Calculated properties

Formula  Symmetry  Case  Theory  Remark  Result  measured
Ti7Ta8RuC16  P-1  (30-2) surface  r2SCAN  -  work function φ 3.74 eV  -
(1 1 1)-oriented orthorhombic LiNdSn₂O₆ surface  Pmc2₁  -  r2SCAN  -  specific surface energy 1.33 J/m²  -
CuAuS  Cmcm  neutral Cu vacancy  r2SCAN  -  net magnetic moment of the vacancy supercell relative to the pristine supercell 0.00 μ_B  -
Pr2Ni12As7  P-6  -  r2SCAN  4f moments left out  total magnetic moment per atom 0.00 μ_B/atom  -
(1 0 2)-oriented tetragonal Pd₅PtSi surface  P4/mmm  -  r2SCAN  -  specific surface energy 1.76 J/m²  -
tetragonal TbMn₂Si₂  I4/mmm  -  r2SCAN  -  mean atomic volume 16.6 Å^3/atom  -
(0 0 1)-oriented orthorhombic Lu₂Ni₂Zn surface  Immm  slab: large  r2SCAN  -  H adsorption energy (r2SCAN) -0.49 eV  -
cubic Ag₃Ge₅P₆  I4̄3m  face: (1 1 0)  a search for surface states (r2SCAN)  may differ on a face or cut of like energy  theoretical total in-gap energy width of surface states 0.66 eV  -
cubic Mg₂₆HgSe₂₇  Fm3̄m  -  r2SCANh  -  formation energy -1.44 eV per atom  -
hexagonal Zr₂₇VTe₂₆  P6̄m2  -  r2SCAN  -  formation energy -0.94 eV per atom  -
cubic antiperovskite Ca₃GeO  Pm3̄m  -  r2SCAN  -  elongation of the equilibrium crystal shape 1; flatness of the equilibrium crystal shape 1; fractional area of the dominant set of symmetry-equivalent faces on the Wulff polyhedron 94 %; ⟨γ⟩_Wulff 0.856 J/m²; formation energy of a 5-nanometer particle -1.596 eV per atom; ECS sphericity 0.92  -
tetragonal Ag₂BiSbSe₄  I4̄m2  -  HSE06 with spin-orbit coupling  -  decrease in the HSE06 bandgap on including SOC 0.00 eV  -
trigonal AlGeO₃  P3̄1m  -  DD-r2SCANH with spin-orbit coupling  -  theoretical energy gap 6.65 eV  -
Y3In  P63/mmc  -  PBEsol  -  formation energy -0.31 eV per atom  -
triclinic Ba₇RhTi₂₀O₃₆  P1  -  r2SCAN+U  -  mean atomic volume 12.4 Å^3/atom  -
pyrochlore Lu₂Sn₂O₇  -  -  r2SCAN+rVV10  -  density 8.57 g cm⁻³; energy relative to competing phases -25 meV/atom; cohesive energy Ec 6.15 eV per atom  -
Ni2HfSb  P63/mmc  -  PBEsol  -  shear modulus 69 GPa; Young's modulus of elasticity 182 GPa  -
triclinic LiCa₃Co₁₆O₃₂  P1  -  r2SCAN+U  -  formation energy -1.35 eV per atom  -
tetragonal Zr₃GeO₈  I4̄2m  -  r2SCAN, for its lowest face  -  specific surface energy 1.34 J/m²  -
(1 1 0)-oriented tetragonal FeNi₄Pt₄ surface  I4/mmm  -  r2SCAN  -  specific surface energy 2.04 J/m²  -
tetragonal Y₅AuSe₄  I4/m  -  HSE06  -  theoretical energy gap 0.00 eV  -
ScAlCO  R-3m  -  r2SCAN+rVV10  -  mean atomic volume 11.5 Å^3/atom  volume = 11.55 Å³/atom (293 K, diffraction)
ZrSiO4  I41/amd  -  r2SCAN for the defects, against the other code's G0W0 band edges  -  p-type doping limit above the G0W0 VBM 1.53 eV; n-type pinning energy below the G0W0 conduction band minimum 0.54 eV  -
α-SrCN₂  -  -  r2SCAN  -  formation energy -0.98 eV per atom  SrCN2 (phase not stated): formation enthalpy = -72.5 kcal/mol, or -0.786 eV/atom (298 K)
(0 1 0)-oriented orthorhombic Nd₂SiP surface  Cmcm  -  the study of adsorption in HSE06 (starting from r2SCAN's structures)  -  E_ads(O) from HSE06 -1.01 eV; E_ads(S) from HSE06 -2.39 eV; E_ads(O) − E_ads(S) (HSE06) 1.38 eV  -
tetragonal Zn₂SnS₄  I4̄2m  -  r2SCAN+rVV10  -  formation energy -0.73 eV per atom  -
(0001)-oriented rhombohedral Al₄C₃ surface  -  -  r2SCAN+rVV10  -  semilocal EA 2.49 eV; IE (semilocal DFT) 4.15 eV  -
(2 1 1)-oriented cubic Mg₃Hg₁₂RuS₁₆ surface  I4̄3m  -  r2SCAN  perhaps lowered by a distortion  specific surface energy 0.33 J/m²  -
tetragonal MnRu₄Ga₃  I4/mmm  face: (1 0 0)  r2SCAN, with faces that a learned potential relaxed and DFT didn't  -  E_f (5 nm NP, from slabs relaxed by MLIP, not DFT) -0.070 eV per atom  -
(1 0 1)-oriented tetragonal Al₂Sn(BO₃)₂F₂ surface  I4₁/amd  -  r2SCAN  may be polar  specific surface energy 0.92 J/m²  -
monoclinic Pt₄₀Cu₁₄Zn₂Si₈C  Cm  without spin polarization  r2SCAN  -  mean atomic volume 14.1 Å^3/atom  -
(1 1 1)-oriented monoclinic Hf₅ZrN₃ surface  C2/m  -  r2SCAN  -  specific surface energy 2.43 J/m²  -